Computed values

According to DFT (r2SCAN), Pd3In (#221) (remark: without LO-TO splitting) has a highest Γ-point phonon frequency of 195 cm^-1.
At the rVV10 level, CaMnAs (#129) (remark: without LO-TO splitting) shows a highest Γ-point phonon frequency of 252 cm^-1.
According to PET-OMAD-S (machine-learned potential), lead sulfide (#11) (at 3 GPa) (remark: without LO-TO splitting) has a highest Γ-point phonon frequency of 252 cm^-1. In experiments on PbS (Fm-3m) at ambient pressure, the highest zone-centre phonon is 65 cm⁻¹ (at 300 K).
According to rev-vdW-DF2, Sr2RuGa (R3m) (remark: without LO-TO splitting) has a highest Γ-point phonon frequency of 233 cm^-1.
At the PET-OMat-S (machine-learned potential) level, ZrCuGa (#216) (remark: without LO-TO splitting) shows a highest Γ-point phonon frequency of 233 cm^-1.
According to DFT (r2SCAN), BaAg2Se2 (I4/mmm) (remark: without LO-TO splitting) has a highest Γ-point phonon frequency of 165 cm^-1.
At the vdW-DF-C09 level, Sr2Au (#58) (remark: without LO-TO splitting) shows a highest Γ-point phonon frequency of 148 cm^-1.
According to DFT-PBEsol, V2Pd (#129) (at 2 GPa) (remark: without LO-TO splitting) has a highest Γ-point phonon frequency of 336 cm^-1.
At the DFT-PBEsol level, CoBiS (#31) (+2.25% biaxial strain in the (010) plane) (remark: without LO-TO splitting) shows a highest Γ-point phonon frequency of 321 cm^-1.
According to DFT (r2SCAN), RbCsMgBrCl3 (#107) (remark: without LO-TO splitting) has a highest Γ-point phonon frequency of 251 cm^-1.
At the DFT-PBEsol level, CeAu2Al (#225) (remark: without LO-TO splitting) shows a highest Γ-point phonon frequency of 173 cm^-1.
According to MACE-MPA-0 (machine-learned potential), CV2 (P-3m1) (+3.6% shear strain between [0001] and [1-100]) (remark: without LO-TO splitting) has a highest Γ-point phonon frequency of 561 cm^-1.
According to PET-MAD-S 1.6 (machine-learned potential), Mg2PbHg3Se3Te3 (#8) (remark: without LO-TO splitting) has a highest Γ-point phonon frequency of 272 cm^-1.
According to r²SCAN+D3(BJ), Ti2S3Se (C2/m) (on the lattice of Zr2S3Se) (remark: without LO-TO splitting) has a highest Γ-point phonon frequency of 338 cm^-1.
According to Stillinger-Weber (force field), HgTe (F-43m) (-1.5% biaxial strain in the (001) plane) (remark: without LO-TO splitting) has a highest Γ-point phonon frequency of 173 cm^-1. When HgTe (zinc blende, F-43m) is measured, the highest zone-centre phonon is 116 cm⁻¹ (film, 1.5 K, resonant Raman scattering).
According to rVV10, FeC4O4 (#72) (remark: without LO-TO splitting) has a highest Γ-point phonon frequency of 2088 cm^-1.